Crystal; Symmetry; Method; Volume [Å³ per atom]; expt.
In₃ScO₆; R3; DFT-r2SCAN; 12.6; -
hexagonal Laves phase Cr₂Nb; -; DFT-PBEsol; 13.5; Cr2Nb (Fd-3m): volume = 14.13 Å³/atom (diffraction)
Ir₂CoRuSi₈; Cmmm; DFT-PBEsol; 14.5; -
SnSSe; P3m1; PBE+D3(BJ); 24.0; -